Calculated properties

1. UCdO4 (R-3m), +4.5% biaxial strain in the (0001) plane: r²SCAN unit-cell parameter a 4.025 Å, cell parameter along the c axis 16.67 Å, mass density 8.827 g cm⁻³, minimum first-shell distance around U 1.927 Å, longest U bond length in the first coordination shell 2.373 Å, lattice strain Δd/d0 of the (0001) planes -5.470 %; vs experiment: unstrained UCdO4 (α, R-3m): a = 3.864, c = 17.46 Å (powder diffraction)
2. KSbBr4 (C2/m): r²SCAN (remark: doubtful: it includes the strain energy of another functional's geometry) ΔHf -1.22 eV per atom
3. hexagonal SrNiO3 (P63/mmc), +1.6% biaxial strain in the (11-20) plane: vdW-DF3-opt1 calculated bandgap energy 1.08 eV
4. ordered Sn0.5Ge0.5 (C2/m), -1.6% biaxial strain in the (001) plane: EV93 near-Fermi-level density of states (DOS, window half-width ≈ 0.2 eV) 0.010 states/eV per atom
5. Cr8Ni (I4/mmm): r²SCAN near-Fermi-level density of states (DOS, window half-width ≈ 0.2 eV) 1.101 states/eV per atom
6. NbNi6Ge6 (P6/mmm): HSE volume per atom 12.9 Å3/atom
7. B2 RuAl (Pm-3m): HISS+SOC volume per atom 13.0 Å3/atom; vs experiment: volume 13.39 Å³/atom (diffraction)
8. Ca2CoBiO6 (C2/m): DFT-LDA near-Fermi-level density of states (DOS, window half-width ≈ 0.2 eV) 0.493 states/eV per atom
9. TiCo5 (F-43m), on the lattice of HfCo5: r²SCAN (remark: doubtful) mean nearest-neighbor separation 2.501 Å, average of the 16 shortest interatomic distances from the Ti site 2.805 Å
10. Sr2PtCoSi2 (P-4m2): OFR2 near-Fermi-level density of states (DOS, window half-width ≈ 0.2 eV) 0.469 states/eV per atom
11. TiCu4Al3 (P4/mmm): PET-OMat-S (machine-learned potential) (remark: doubtful: it relaxed to a cell whose proportions differ from the given one's by over 8%) polycrystalline shear modulus in the Voigt-Reuss-Hill approximation 40.14 GPa, Young's modulus E in the Hill approximation 108.5 GPa, C11 148.4 GPa, C12 112.1 GPa, C13 113.2 GPa, C33 129.4 GPa
12. Ca2BiI (R-3m): HSE electron band mass 0.20 m₀